Calculated properties

Al2TiNi in P3m1, trigonal was studied in r2SCAN meta-GGA, where its product of resistivity and electron mean free path in the ab plane equals 23.57 10⁻¹⁶ Ω m² and its ρλ along the c-axis equals 16.37 10⁻¹⁶ Ω m².
Within r2SCAN meta-GGA, ordered In0.8Ga0.2As in I-4, tetragonal is found to have a lowest zone-center optical phonon frequency (negative if imaginary) of 64.88 cm⁻¹.
Within HSE06 hybrid DFT, Hg4CdSeTe4 in R3m, rhombohedral is found to have a calculated energy band gap of 0.00 eV.
SnPbAg2Cl6 in R3, rhombohedral was studied in PET-MAD-S 1.6 (machine-learned potential) (remark: without LO-TO splitting), where its highest phonon wavenumber at q = 0 (without LO–TO splitting) equals 233 cm⁻¹.
Within HSE06+BSE, ordered Mg0.8Zn0.2O in R-3m, rhombohedral (+1.6% biaxial strain in the (0001) plane, other dimensions held) is found to have a lowest direct exciton binding energy of 0.617 eV and a refractive index at λ = 589 nm from the Bethe–Salpeter equation of 1.881.
Experiment gives HfSe2 (1T, P-3m1) at ambient pressure a smallest direct gap of 2.02 eV (reflectivity). HfSe2 in R-3m, rhombohedral (at 1 GPa) was studied in revPBE0, where its calculated lowest direct band-gap energy E_dir equals 2.914 eV.
BeCu2Cl4 in I-42m (at 8 GPa) was studied in HSE06 hybrid DFT, where its calculated lowest direct band-gap energy E_dir equals 4.302 eV.
MgHg5Se2Te4 in P3m1, trigonal was studied in MACE-MPA-0 (machine-learned potential), where its lowest zone-center optical phonon frequency (negative if imaginary) equals 15.48 cm⁻¹.